crystal, space group, case, method, remark, net spin moment [μ_B/atom], experimental value
trigonal Ti2VSSe5, P3m1, on the lattice of Hf2VSSe5, r²SCAN+D3(BJ), -, 0.12, -
Fe7Pt2Pd5, P4/mmm, -, LDA, -, 1.57, -
tetragonal Sc2RuFeO6, P4/mmm, -, PBEsol, -, 0.32, -
hexagonal GdTiO3, P6_3/mmc, -, r²SCAN, -, 1.44, "GdTiO3 (Pnma): saturation moment per atom 1.2 μB (single crystal, magnetometry)"
trigonal Rh5PtNi4, P3m1, -3.6% uniaxial strain along [0001], PBEsol, doubtful, 0.05, -
RhNi3Cu4, I4/mmm, at 20 GPa, HSE06, -, 0.27, -
Ca2NiN2, I4/mmm, +2.4% shear strain between [001] and [110], HSEsol, -, 0.00, -
cubic MnAuCoGe, F-43m, on the lattice of MnRhCoGe, r²SCAN+SOC, -, 1.41, -
orthorhombic ZrFe2B4, Immm, -, BEEF-vdW, -, 0.34, -
tetragonal Mn5B2Sn, I4/mcm, -, SCAN+rVV10, -, 1.36, -
monoclinic C8H32B6CrO2, P2_1/c, at 1.5 GPa, r²SCAN, "not the ground state; doubtful: the cells may be in different spin or electronic states, so their differences needn't come from the stated change", 0.04, -
Co3Al2Se6, R3, spins parallel, WC, -, 0.44, -
orthorhombic CoPd4In, Cmmm, -, PBEsol, -, 0.37, -
rhombohedral Zn2CrAl3O8, R-3m, -, MS-B86bl, -, 0.21, -
CoRh6Pd, P4/mmm, -, PBEsol, -, 0.00, -
SrVS3, Pm-3m, on the lattice of SrSiS3, LDA, -, 0.00, -
hexagonal PuGa2, P6/mmm, +1.5% biaxial strain in the (11-20) plane, PBEsol+SOC, -, 1.66, -
orthorhombic Fe2CoB2, Immm, at 15 GPa, LDA, -, 0.62, -
tetragonal CaMnAs2, I4/mmm, at 1.5 GPa, HSE06, -, 0.00, -
rhombohedral MgPbMn2Te4, R3m, -, HSE06, not the ground state, 1.25, -
hexagonal Fe3AlGe2, P6/mmm, -, PBEsol, -, 0.69, -
NaCrHfTe4, Cm, spins alternating (010) planes, r²SCAN+rVV10, -, 0.00, -
rhombohedral CoGaB2O6, R-3, spins ferromagnetic, CAM-B3LYP, -, 0.40, -
FeRuCo16, C2/m, -, r²SCAN, -, 1.88, -